DFT results

CsNa2AsSe4 in I-42m (on the lattice of CsNa2SbSe4) was studied in PET-OMat-S (machine-learned potential), where its GH equals 6.32 GPa, its polycrystalline Young's modulus (Hill) equals 16.30 GPa, its elastic stiffness constant C11 equals 26.89 GPa, its elastic stiffness constant C12 equals 11.51 GPa, its elastic stiffness constant C13 equals 7.48 GPa and its elastic stiffness constant C33 equals 15.48 GPa.
Within SevenNet-0+D3(BJ) (machine-learned potential), Sr3In3Ge2TaO14 in P321 is found to have a GH of 20.09 GPa, a polycrystalline Young's modulus (Hill) of 56.02 GPa, an elastic stiffness constant C11 of 111.6 GPa, an elastic stiffness constant C12 of 81.19 GPa, an elastic stiffness constant C13 of 61.79 GPa and an elastic stiffness constant C33 of 165.8 GPa.
Pd7Sn3 in C2/m was studied in PET-OMat-S (machine-learned potential), where its GH equals 34.41 GPa, its polycrystalline Young's modulus (Hill) equals 94.97 GPa, its ν (Hill average) equals 0.380, its longitudinal wave velocity of the polycrystalline aggregate equals 4.059 km s⁻¹, its transverse elastic wave velocity in the polycrystal equals 1.786 km s⁻¹ and its θD from elastic constants equals 233.7 K.
MgPb4Se5 in R-3m was studied in MACE-MPA-0 (machine-learned potential), where its GH equals 21.59 GPa, its polycrystalline Young's modulus (Hill) equals 56.15 GPa, its elastic stiffness constant C11 equals 69.71 GPa, its elastic stiffness constant C12 equals 31.48 GPa, its elastic stiffness constant C13 equals 36.90 GPa and its elastic stiffness constant C33 equals 72.57 GPa.
Within PET-OMat-S (machine-learned potential), cubic V3Si is found to have a GH of 70.57 GPa, a polycrystalline Young's modulus (Hill) of 186.4 GPa, an elastic stiffness constant C11 of 241.9 GPa, an elastic stiffness constant C12 of 139.1 GPa, an elastic stiffness constant C44 of 87.24 GPa and a ν (Hill average) of 0.321. Experimentally, it has a Young's modulus of 213 GPa (ultrasonic), a C11 of 287.3 GPa (A15, single crystal, 298 K), a C12 of 120.9 GPa (A15, single crystal, 298 K), a C44 of 80.9 GPa (300 K) and a Poisson's ratio of 0.298.
Within MACE-MPA-0 (machine-learned potential), YFeCd5 in P4/mmm (lattice fixed to that of YFeIn5) is found to have a GH of 24.08 GPa, a polycrystalline Young's modulus (Hill) of 61.98 GPa, a ν (Hill average) of 0.287, a longitudinal wave velocity of the polycrystalline aggregate of 3.326 km s⁻¹, a transverse elastic wave velocity in the polycrystal of 1.819 km s⁻¹ and a θD from elastic constants of 212.2 K.
Ni3CuAl6 in P3m1 was studied in SevenNet-0 (machine-learned potential), where its GH equals 38.54 GPa, its polycrystalline Young's modulus (Hill) equals 105.3 GPa, its elastic stiffness constant C11 equals 179.3 GPa, its elastic stiffness constant C12 equals 109.0 GPa, its elastic stiffness constant C13 equals 93.77 GPa and its elastic stiffness constant C33 equals 225.6 GPa.
PoPBr in P3m1 was studied in rev-vdW-DF2, where its GH equals 24.65 GPa, its polycrystalline Young's modulus (Hill) equals 63.09 GPa, its elastic stiffness constant C11 equals 83.59 GPa, its elastic stiffness constant C12 equals 22.26 GPa, its elastic stiffness constant C13 equals 36.07 GPa and its elastic stiffness constant C33 equals 74.18 GPa.
Within SevenNet-l3i5 (machine-learned potential), Li5AgO4 in C2/m is found to have a GH of 36.50 GPa, a polycrystalline Young's modulus (Hill) of 93.15 GPa, a ν (Hill average) of 0.276, a longitudinal wave velocity of the polycrystalline aggregate of 6.053 km s⁻¹, a transverse elastic wave velocity in the polycrystal of 3.366 km s⁻¹ and a θD from elastic constants of 507.3 K.
Within MACE-MPA-0 (machine-learned potential), MgMnPt2N in P4/mmm (remark: not the ground state) is found to have a GH of 48.98 GPa, a polycrystalline Young's modulus (Hill) of 131.7 GPa, an elastic stiffness constant C11 of 198.6 GPa, an elastic stiffness constant C12 of 101.8 GPa, an elastic stiffness constant C13 of 105.1 GPa and an elastic stiffness constant C33 of 262.6 GPa.
Ag5Pd3 in Amm2 was studied in PET-OMat-S (machine-learned potential), where its GH equals 36.64 GPa, its polycrystalline Young's modulus (Hill) equals 99.06 GPa, its ν (Hill average) equals 0.352, its longitudinal wave velocity of the polycrystalline aggregate equals 3.880 km s⁻¹, its transverse elastic wave velocity in the polycrystal equals 1.856 km s⁻¹ and its θD from elastic constants equals 242.9 K.
Within PET-OMat-S (machine-learned potential), NiCo2Al3 in I4/mmm is found to have a GH of 76.26 GPa, a polycrystalline Young's modulus (Hill) of 198.5 GPa, an elastic stiffness constant C11 of 303.2 GPa, an elastic stiffness constant C12 of 51.19 GPa, an elastic stiffness constant C13 of 148.6 GPa and an elastic stiffness constant C33 of 197.7 GPa.
CdAsP in R3m was studied in PBEsol, where its GH equals 11.21 GPa, its polycrystalline Young's modulus (Hill) equals 31.29 GPa, its elastic stiffness constant C11 equals 81.57 GPa, its elastic stiffness constant C12 equals 52.04 GPa, its elastic stiffness constant C13 equals 38.13 GPa and its elastic stiffness constant C33 equals 51.48 GPa.
LiOH in R3m was studied in PBEsol, where its GH equals 25.21 GPa, its polycrystalline Young's modulus (Hill) equals 64.89 GPa, its elastic stiffness constant C11 equals 96.08 GPa, its elastic stiffness constant C12 equals 44.38 GPa and its elastic stiffness constant C13 equals 17.62 GPa.
Within r²SCAN, LaTaO4 in I41/amd is found to have a GH of 37.29 GPa, a polycrystalline Young's modulus (Hill) of 101.3 GPa, an elastic stiffness constant C11 of 209.6 GPa, an elastic stiffness constant C12 of 51.90 GPa and an elastic stiffness constant C13 of 78.32 GPa.
YIrFeB2 in I-4m2 was studied in MACE-MPA-0 (machine-learned potential), where its GH equals 87.39 GPa, its polycrystalline Young's modulus (Hill) equals 209.0 GPa, its elastic stiffness constant C11 equals 236.8 GPa, its elastic stiffness constant C12 equals 37.69 GPa, its elastic stiffness constant C13 equals 67.09 GPa and its elastic stiffness constant C33 equals 213.5 GPa.